As measured, ZrO2 (monoclinic, P21/c) at ambient pressure has a highest zone-centre phonon of 753 cm⁻¹ (powder, Raman spectroscopy). Calculations on cubic ZrO2 (space group Fm-3m) (at 3 GPa) with PET-OMat-S (machine-learned potential) (remark: without LO-TO splitting) yield a highest zone-center phonon of 556 cm⁻¹.

Calculations on In2GaAl2P5 (space group Cm) (+2.25% biaxial strain in the (100) plane) with PBEsol yield a calculated band gap of 1.3 eV.

Calculations on orthorhombic SnSi2O6 (space group C222) with HSE06@PBE yield a calculated band gap of 5.0 eV.

Calculations on a sheet of GeSb2S4 (+1% biaxial strain in its plane) with SCAN (remark: doubtful) yield an ionization energy of 6.3 eV.

Calculations on monoclinic InSc6N7 (space group C2/m) with PBEsol (remark: doubtful) yield a mean electronic relative permittivity of 10.67.

Calculations on Rb2EuTa2O7 (space group Cmcm) with PBE+U yield a largest spin moment on one atom of 6.720 μB.

With PBEsol, we obtain for tetragonal PbHfBa2O6 (space group P4/mmm) (remark: doubtful) a hole mass (harmonic mean over directions) of 0.571 m_e.

Calculations on orthorhombic In2BSb3 (space group Imm2) with PBE+D3 yield a density of states within about 0.2 eV of the Fermi level of 0.079 states/eV per atom.

With PBE, we obtain for MgO2 (space group R-3m) (+3.6% shear strain between [1-100] and [0001]) an energy relative to the unstrained cell of 2.354 meV/atom and a shear stress of 2.029 GPa.

Calculations on Pb2SnTiO6 (space group I4mm) with MACE-MPA-0 (machine-learned potential) yield a volume of 15 Å³ per atom.

With r2SCAN, we obtain for CsCaBr3 (space group P63/mmc) (remark: without LO-TO splitting) a highest zone-center phonon of 282 cm⁻¹.

With r2SCAN, we obtain for cubic GeTiO4 (space group F-43m) (remark: doubtful: it includes the strain energy of another functional's geometry) a formation energy of -2.4 eV per atom.

Calculations on tetragonal InScN2 (space group P4/mmm) with PBE yield a shear modulus (Hill average) of 111.5 GPa, a Young's modulus (Hill average) of 275.1 GPa, an elastic constant C11 of 346.5 GPa, an elastic constant C12 of 62.86 GPa and an elastic constant C13 of 114.5 GPa.

Calculations on monoclinic Cd2SSe (space group Cm) with mBJ yield a calculated band gap of 2.2 eV.

With SevenNet-l3i5 (machine-learned potential), we obtain for cubic FeCa2TeO6 (space group Fm-3m) (remark: without LO-TO splitting) a highest zone-center phonon of 735 cm⁻¹.

With SevenNet-0 (machine-learned potential), we obtain for β-manganese(II) pyrovanadate (+3% axial strain in the [100] direction) an energy relative to the unstrained cell of 1.337 meV/atom and a uniaxial stress, positive in tension of 1.107 GPa.

Calculations on tetragonal Ni2BaAs2 (space group I4/mmm) (-2.4% axial strain in the [110] direction) with PBEsol yield a mean transverse strain of 1.034 %.

Calculations on Ge2ZrHfO6 (space group P4/mmm) with PBE yield a lowest optical phonon at the zone centre (negative if imaginary) of -260.2 cm⁻¹, a mean electronic relative permittivity of 8.355 and a long-wavelength refractive index (mean over directions) of 2.890.

With MACE-MPA-0 (machine-learned potential), we obtain for rhombohedral Al2CoFeAs2 (space group R-3m) (-1% (11-20) biaxial strain) a volume of 15 Å³ per atom.

With PET-OMAD-S (machine-learned potential), we obtain for ReMoO6 (space group P4/mmm) (at 2.5 GPa) a volume of 13 Å³ per atom.

With MACE-MPA-0 (machine-learned potential), we obtain for tetragonal TlCu2Te2 (space group I4/mmm) (under 2 GPa pressure) a volume of 24 Å³ per atom.

With PBE, we obtain for hexagonal beryllium monosulfide (BeS) (space group P63/mmc) an energy relative to the zinc blende structure of 515.3 meV/atom.

With PBEsol, we obtain for Mn3Fe8Co (space group R32) (-2.25% uniaxial strain along [1-100]) a volume of 10 Å³ per atom.

With PBEsol, we obtain for orthorhombic hafnium zirconate (HfZrO4) (space group Cmmm) (+4.5% [100]/[010] shear strain) a calculated smallest direct gap of 3.528 eV.